Simulation summary

When AuBiCuSn in P2/m, monoclinic (-1.6% [010] uniaxial strain) is calculated with PBE, the electronic density of states near the Fermi level (within about 0.2 eV) is 0.410 states/eV per atom and the E$_{strain}$ is 0.956 meV per atom.
We ran PBEsol on β′-AgZn ([001]–[110] shear strain: +0.75%) and found that its electronic density of states near the Fermi level (within about 0.2 eV) is 0.240 states/eV per atom, its Fermi velocity averaged over the Fermi surface is 14.16 10⁵ m/s, its E$_{strain}$ is 0.067 meV per atom and its shear stress σ$_{s}$ is 0.328 GPa.
We ran revPBE+D3(BJ) on Al$_{4}$As$_{4}$BiGa in R3m, rhombohedral and found that its electronic density of states near the Fermi level (within about 0.2 eV) is 0.055 states/eV per atom.
When CaTaTe$_{3}$ in P6$_{3}$/mmc, hexagonal is calculated with PBE, the electronic density of states near the Fermi level (within about 0.2 eV) is 0.488 states/eV per atom.
We ran LDA on TaGeC2 in P63mc (on the lattice of TaSiC2) (remark: doubtful) and found that its electronic density of states near the Fermi level (within about 0.2 eV) is 0.324 states/eV per atom.
When Co$_{2}$Fe in P$\bar{6}$m2, hexagonal (pressurized to 8 GPa) is calculated with LDA, the electronic density of states near the Fermi level (within about 0.2 eV) is 1.517 states/eV per atom, the spin polarization around the Fermi energy is 3.91 % and the maximum local spin moment is 1.373 μB.
When SbAl2PAs2 in I-4m2 (at 2 GPa) is calculated with revPBE, the electronic density of states near the Fermi level (within about 0.2 eV) is 0.334 states/eV per atom.
When As$_{2}$PPd$_{4}$SbSr$_{2}$ in P4mm, tetragonal is calculated with revPBE, the electronic density of states near the Fermi level (within about 0.2 eV) is 0.426 states/eV per atom.
We ran PBE on GeNi$_{4}$Si$_{3}$ in R3, rhombohedral and found that its electronic density of states near the Fermi level (within about 0.2 eV) is 0.341 states/eV per atom.
We ran LDA on Li2CuSn in F-43m and found that its electronic density of states near the Fermi level (within about 0.2 eV) is 0.256 states/eV per atom and its Fermi velocity averaged over the Fermi surface is 10.01 10⁵ m/s.
When C$_{3}$Mo$_{2}$W in P$\bar{6}$m2, hexagonal (+1% [1$\bar{1}$00] uniaxial strain) is calculated with PBEsol, the electronic density of states near the Fermi level (within about 0.2 eV) is 0.198 states/eV per atom, the E$_{strain}$ is 1.709 meV per atom and the axial stress under uniaxial loading (tensile positive) is 5.934 GPa.
When Hf$_{2}$N$_{4}$NbZr in P2/m, monoclinic (under biaxial strain of +1.2% in the (001) plane) is calculated with PBE, the electronic density of states near the Fermi level (within about 0.2 eV) is 0.377 states/eV per atom, the E$_{strain}$ is 4.582 meV per atom and the mean in-plane stress σ$_{∥}$ (positive = tensile) is 5.208 GPa.
When C$_{2}$CrMo in P6$_{3}$/mmc, hexagonal (under biaxial strain of +1% in the (0001) plane) is calculated with LAK (remark: doubtful: the average over energy may be far from the value at the Fermi level itself, and can even change the other way), the electronic density of states near the Fermi level (within about 0.2 eV) is 0.297 states/eV per atom.
When Au$_{3}$Co$_{3}$Sn$_{2}$ in R3m, rhombohedral (pressurized to 4 GPa) is calculated with LDA, the electronic density of states near the Fermi level (within about 0.2 eV) is 0.999 states/eV per atom, the spin polarization around the Fermi energy is -48.18 % and the maximum local spin moment is 1.368 μB.
When Br$_{3}$Li$_{2}$ in R$\bar{3}$c, rhombohedral is calculated with revPBE, the electronic density of states near the Fermi level (within about 0.2 eV) is 1.048 states/eV per atom.
When C$_{3}$Ge$_{2}$PbSi$_{4}$ in R3m, rhombohedral is calculated with LDA, the electronic density of states near the Fermi level (within about 0.2 eV) is 0.138 states/eV per atom.
We ran revPBE on AgC$_{2}$ZnZr in I$\bar{4}$m2, tetragonal (under biaxial strain of -2.4% in the (001) plane) and found that its electronic density of states near the Fermi level (within about 0.2 eV) is 0.446 states/eV per atom, its E$_{strain}$ is 13.98 meV per atom and its mean in-plane stress σ$_{∥}$ (positive = tensile) is -4.769 GPa.
When WN (tungsten mononitride) in I4/mmm, tetragonal (under biaxial strain of +2.4% in the (001) plane) is calculated with PBEsol, the electronic density of states near the Fermi level (within about 0.2 eV) is 0.530 states/eV per atom.
When C$_{5}$GeSn$_{4}$ in R3m, rhombohedral is calculated with r2SCAN+rVV10, the electronic density of states near the Fermi level (within about 0.2 eV) is 0.339 states/eV per atom.
When PdPt3SiGe3 in Pm (-0.8% biaxial strain in the (010) plane) is calculated with PBE, the electronic density of states near the Fermi level (within about 0.2 eV) is 0.267 states/eV per atom, the E$_{strain}$ is 1.256 meV per atom and the mean in-plane stress σ$_{∥}$ (positive = tensile) is -1.504 GPa.
When BrPSbTl in R3m, rhombohedral (under biaxial strain of -0.8% in the (0001) plane) is calculated with PBE, the electronic density of states near the Fermi level (within about 0.2 eV) is 0.129 states/eV per atom.
When CGe$_{3}$Si$_{2}$Sn$_{2}$ in R3m, rhombohedral (pressurized to 3 GPa) is calculated with SCAN, the electronic density of states near the Fermi level (within about 0.2 eV) is 0.186 states/eV per atom.
We ran PW91 on AlO$_{2}$Se$_{2}$V in Cmmm, orthorhombic and found that its electronic density of states near the Fermi level (within about 0.2 eV) is 0.598 states/eV per atom, its spin polarization around the Fermi energy is 67.15 % and its maximum local spin moment is 1.463 μB.
When N$_{2}$NbTi in R3m, rhombohedral (cell parameters taken from HfTiN$_{2}$) is calculated with PBEsol, the electronic density of states near the Fermi level (within about 0.2 eV) is 0.589 states/eV per atom, the Fermi velocity averaged over the Fermi surface is 3.866 10⁵ m/s, the Drude ħω_p (rms average over x, y and z) is 4.680 eV, the in-plane Drude plasma frequency is 4.734 eV, the mean ρ$_{0}$ × λ over crystal directions is 9.882 10⁻¹⁶ Ω m² and the ab-plane ρ × λ is 9.378 10⁻¹⁶ Ω m². As measured, Ti0.5Nb0.5N (alloy, Fm-3m) has a plasma energy of 8.67 eV (film, ellipsometry).
When WCoCu in P3112 (on the lattice of WCoAl) is calculated with LDA, the electronic density of states near the Fermi level (within about 0.2 eV) is 0.970 states/eV per atom.
When black arsenic (-1.5% [001] uniaxial strain) is calculated with PBE+D3(BJ), the electronic density of states near the Fermi level (within about 0.2 eV) is 0.092 states/eV per atom, the E$_{strain}$ is 0.508 meV per atom and the axial stress under uniaxial loading (tensile positive) is -0.513 GPa.
When Ti2NbMoN4 in P3m1 (-0.5% uniaxial strain along [1-100]) is calculated with PBE, the electronic density of states near the Fermi level (within about 0.2 eV) is 0.642 states/eV per atom, the E$_{strain}$ is 0.306 meV per atom and the axial stress under uniaxial loading (tensile positive) is -1.853 GPa.
When Ni$_{4}$ZnZr in F$\bar{4}$3m, cubic (under biaxial strain of -0.8% in the (110) plane) is calculated with PBEsol, the electronic density of states near the Fermi level (within about 0.2 eV) is 0.607 states/eV per atom, the E$_{strain}$ is 1.777 meV per atom and the mean in-plane stress σ$_{∥}$ (positive = tensile) is -2.671 GPa.
We ran PBE+D3(BJ) on LaTl$_{2}$ in P6$_{3}$/mmc, hexagonal and found that its electronic density of states near the Fermi level (within about 0.2 eV) is 0.584 states/eV per atom.
When CdPbS$_{2}$ in Cm, monoclinic is calculated with r2SCAN+rVV10, the electronic density of states near the Fermi level (within about 0.2 eV) is 0.028 states/eV per atom.
We ran PBE+D3(BJ) on Te$_{4}$WZr in Cm, monoclinic (pressurized to 3 GPa) and found that its electronic density of states near the Fermi level (within about 0.2 eV) is 0.572 states/eV per atom.
When Al$_{2}$Ti in I4/mmm, tetragonal is calculated with LDA, the electronic density of states near the Fermi level (within about 0.2 eV) is 0.492 states/eV per atom and the Fermi velocity averaged over the Fermi surface is 4.632 10⁵ m/s.